Simulation summary

compound; space group; case; theory; remark; result; experimental value
AgAlCaLi; F-43m; P = 2.5 GPa; PET-OMAD-S (machine-learned potential); -; volume 18.4 Å³ per atom; -
Cr; Im-3m; -; PBEsol; doubtful; "elastic constant C44 95.12 GPa; Poisson's ratio (Hill average) 0.307; longitudinal speed of sound in a polycrystal 7.654 km/s; transverse speed of sound in a polycrystal 4.037 km/s; elastic Debye temperature 603.8 K"; C44 101 GPa (single crystal), Poisson's ratio 0.21 (bcc), longitudinal speed of sound 6.65 km/s (polycrystal, 293 K), transverse speed of sound 4.005 km/s (polycrystal, 293 K), Debye temperature 630 K (calorimetric, low-temperature limit)
SnSiO4; P2; -; PBE; -; mean electron mass 0.47 electron masses; -
NaVO2; C2/m; -; MACE-MPA-0 (machine-learned potential); -; volume 11.2 Å³ per atom; -